## lithium silver hydride LiAgH2 (No. 31)
PBE results
remark: without LO-TO splitting
highest Γ-point phonon frequency: 1228 cm⁻¹

## Mo2Se3Te (No. 156), -1.2% biaxial strain in the (0001) plane
PBE+D3(BJ) results
hole eff. mass (directional harmonic avg.): 1.724 m₀
strain-induced change in total energy: 4.103 meV per atom
average in-plane stress (tensile positive): -2.567 GPa

## yttrium niobium oxide YNbO4 (No. 115)
PBEsol results
hole eff. mass (directional harmonic avg.): 1.342 m₀

## rock-salt NaH
PBEsol results
cell volume per atom: 13.8 Å3/atom
observed: volume 14.53 Å³/atom (diffraction)

## ZrCoGa4 (Cmcm)
PBE results
net spin moment: 0.00 μB per atom

## GaAlB2N4 (No. 8), +1.5% uniaxial strain along [001]
PBEsol results
first-shell B bond distance (max.): 1.714 Å
strain averaged over the two transverse directions: -0.330 %

## In2CuSn3 (P63/mmc)
PBEsol results
cell volume per atom: 24.8 Å3/atom

## B2 CoSi
PBE results
net spin moment: 0.31 μB per atom

## Nb4CN2 (No. 139)
PW91 results
remark: doubtful: it includes the strain energy of another functional's geometry
ΔHf: -0.92 eV atom⁻¹

## strontium aluminum zirconium oxide SrAl2ZrO6 (No. 155)
PBEsol results
remark: doubtful
electron band mass: 1.96 m₀

## HfSi3C2Ge2 (No. 156)
PBEsol results
remark: doubtful
DOS near EF (about ±0.2 eV): 0.126 states/eV per atom

## Pb3HgSeTe3 (R3m)
PBEsol results
ΔHf: -0.15 eV atom⁻¹